Crystal & Symmetry & Case & Functional & Remark & top zone-centre optical mode [cm⁻¹] & experimental value \\
\hline
tungsten germanide WGe$_{2}$ & I4/mmm & at 4.5 GPa & GGA-PBEsol & without LO-TO splitting & 278 & - \\
InSi2SbO8 & I-4m2 & - & PET-MAD-S 1.6 (machine-learned potential) & without LO-TO splitting & 1023 & - \\
Hg$_{6}$ZnSeTe$_{6}$ & R3m & - & PET-OMAD-S (machine-learned potential) & without LO-TO splitting & 180 & - \\
polar orthorhombic ZrO$_{2}$ & - & - & GGA-PBEsol & without LO-TO splitting & 712 & ZrO2 (monoclinic, P21/c): highest zone-centre phonon 757 cm⁻¹ (highest Raman-active mode, Raman spectroscopy) \\
aluminum antimonide AlSb & Cmcm & +3% uniaxial strain along [010], other dimensions held & GGA-PBEsol & without LO-TO splitting & 250 & unstrained AlSb (F-43m): highest zone-centre phonon 319 cm⁻¹ (infrared reststrahlen reflectivity) \\
rock-salt LaAs & - & +1.5% uniaxial strain along [110] & MACE-MPA-0 (machine-learned potential) & without LO-TO splitting & 123 & - \\
KMgSb & P4/nmm & -3% biaxial strain in the (110) plane & DFT-LDA & without LO-TO splitting & 279 & - \\
ordered Si$_{0.5}$Ge$_{0.25}$Sn$_{0.25}$ & Pmm2 & - & DFT-LDA & without LO-TO splitting & 454 & - \\
SiGe & P-6m2 & +1.6% biaxial strain in the (10-10) plane & GGA-PBE & without LO-TO splitting & 461 & Si0.5Ge0.5 (diamond-type random alloy, Fd-3m): highest zone-centre phonon 490 cm⁻¹ (film, 300 K, Raman scattering) \\
C15 ScAl2 & Fd-3m & +3% biaxial strain in the (001) plane & PET-OMat-S (machine-learned potential) & without LO-TO splitting & 428 & - \\
Cu2GeO2 & C2/c & - & MACE-MPA-0 (machine-learned potential) & without LO-TO splitting & 528 & - \\
ThCu2 & P6/mmm & - & GGA-PBEsol & without LO-TO splitting & 196 & - \\